First-principles data

| Compound | Symmetry | System | Theory | Remark | Calculated direct band gap [eV] | observed |
|---|---|---|---|---|---|---|
| cubic SrF$_2$ | Fm$\bar{3}$m, cubic | (110) in-plane biaxial strain of +1.5%, no out-of-plane cell relaxation | DFT (PBEsol) | - | 6.777 | - |
| 2H-ZnS | - | -3% [0001] uniaxial strain, lateral dimensions fixed | HSE06@PBE | - | 3.639 | unstrained ZnS (P63mc): band gap = 3.87 eV |
| Cs$_2$TeI$_6$ | Fm$\bar{3}$m, cubic | +2.4% isotropic strain within the (001) plane | HSE06@PBE | - | 2.215 | - |
| antifluorite Mg2Ge | Fm-3m | on the lattice of Mg2Si | DFT (PBE) | doubtful: the gap is so narrow that the bands may be crossed or inverted | 1.102 | unstrained Mg2Ge (Fm-3m): smallest direct gap = 1.64 eV |
| ordered In$_{0.5}$Ga$_{0.5}$N | P3m1, trigonal | +2.4% isotropic strain within the (0001) plane | HSE06@PBE | - | 1.289 | In0.5Ga0.5N (alloy, wurtzite, P63mc): band gap = 1.75 eV (film, 295 K, optical absorption) |
| B$_2$NP | P3m1, trigonal | +1.5% isotropic strain within the (0001) plane | PBE0 | - | 2.627 | - |
| rock-salt BaS | Fm$\bar{3}$m, cubic | +2% isotropic strain within the (001) plane | DFT (PBEsol) | - | 2.116 | unstrained BaS (NaCl structure, Fm-3m): smallest direct gap = 3.94 eV (2 K, at X) |
| BaAlGeH | P3m1, trigonal | at p = 8 GPa | MS2 | - | 1.409 | - |
| InP | - | at p = 4 GPa | SCAN | - | 1.289 | InP (zincblende, F-43m) at ambient pressure: band gap = 1.42 eV |